Compound, Space group, Case, Method, Remark, Highest optical phonon frequency at Γ [cm-1], measured
ScAuCo₄, #216, -, r²SCAN, without LO-TO splitting, 307, -
LaYP2, P4/mmm, -, HSE12s, without LO-TO splitting, 279, -
AsSeCl, P3m1, "+3% biaxial strain in the (0001) plane, other dimensions held", PET-MAD-S 1.6+D3(BJ) (machine-learned potential), without LO-TO splitting, 262, -
NaHgSbTe₄, #82, -, PBEsol, without LO-TO splitting, 192, -
V₄Pt, #12, -, r²SCAN, without LO-TO splitting, 287, -
scandium orthotantalate, #141, -, PBEsol, without LO-TO splitting, 942, -
TaTiC, #8, -, PBEsol, without LO-TO splitting, 709, -
Zr₅Zn, #123, -, r²SCAN, without LO-TO splitting, 188, -
ZrScAg₈, #83, -, MACE-MPA-0 (machine-learned potential), without LO-TO splitting, 176, -
V3Mo2Pd, P4/mmm, -, PBEsol, without LO-TO splitting, 298, -
CdZn₃Hg₂S₅Se, #8, -, PBEsol, without LO-TO splitting, 317, -
Ta₂W₃Ru₂, #166, -, PBEsol, without LO-TO splitting, 203, -
YSc₆InN₈, #65, -, PBEsol, without LO-TO splitting, 650, -
ordered In₀.₂₅Ga₀.₇₅P, #38, -, r²SCAN, without LO-TO splitting, 371, -
Cs2SiH6, Fm-3m, -, r²SCAN, without LO-TO splitting, 1803, -
BeMn₂O₈, #164, -, optB86b-vdW+U, without LO-TO splitting, 1014, -
Rb₂TlKH₄, #65, -, revPBE0, without LO-TO splitting, 768, -
Ti2SSeTe2, Imm2, -, PBEsol, without LO-TO splitting, 343, -
RhPdAg₄, #47, -, HSE06, without LO-TO splitting, 181, -
SrThBr₆, #12, -, PET-MAD-S 1.6+D3(BJ) (machine-learned potential), without LO-TO splitting, 189, -
LaGa₂, #141, -, HSE06, without LO-TO splitting, 239, -
ordered Ta₀.₅Nb₀.₅Co₂Al₃, #139, +1% biaxial strain in the (100) plane, PBEsol, without LO-TO splitting, 385, -
D022 TaPt3, I4/mmm, -, PBEsol, without LO-TO splitting, 171, -
tungstenite (tungsten(IV) sulfide), #194, +3.38% shear strain between [11-20] and [0001], BEEF-vdW, without LO-TO splitting, 426, "unstrained WS2 (P63/mmc): highest zone-centre phonon 438.3 cm⁻¹ (powder, 300 K, infrared reflectance)"